crystal & space group & case & functional & remark & magnetization M [μ_B/atom] & experiment \\
\hline
CsCl-type CdTm & Pm-3m & - & r²SCAN & - & 0.77 & - \\
BaMnO3 & R3m & +4.5% biaxial strain in the (0001) plane & r²SCAN & - & 0.20 & - \\
S4VW & P-6m2 & ε_biax = -1% in the (0001) plane & PBE+D3(BJ) & - & 0.12 & - \\
L12 Pd3V & - & - & rSCAN & not the ground state & 0.35 & - \\
FeO8V2Zn2 & Cmce & - & PBE+U & - & 0.31 & - \\
Cr5Te8 & P-3m1 & - & GGA-PBE & - & 1.10 & CrTe1.6 (alloy, C2/m): saturation moment per atom = 0.9231 μB (saturation magnetization) \\
MnGeO3 & R3c & at 10 GPa & PBEsol+U & not the ground state & 1.00 & - \\
As2Ba2Mn3O2 & I-4m2 & -2% uniaxial deformation along [110] & GGA-PBE & - & 0.44 & - \\
CoS2 & Pa-3 & - & GGA-PBE & - & 0.30 & saturation moment per atom = 0.3 μB (pyrite) \\
CoFe2Ir3Pt2 & Pmm2 & - & PW91 & - & 0.94 & - \\
Fe2SSe & P2_1/m & -2% uniaxial deformation along [100] & GGA-PBEsol & - & 0.01 & - \\
AgCoF6K2 & Fm-3m & - & GGA-PBEsol & - & 0.32 & - \\
Fe2Pd & I4/mmm & - & BLYP & - & 1.91 & - \\
CoTe2Zn & Pmmm & - & GGA-PBEsol & - & 0.00 & - \\
CrN2Ta & P4/mmm & AFM stacking of FM (110) layers & WC & - & 0.00 & - \\
Fe2MnNiO6 & P-1 & - & PBE+U & - & 0.10 & - \\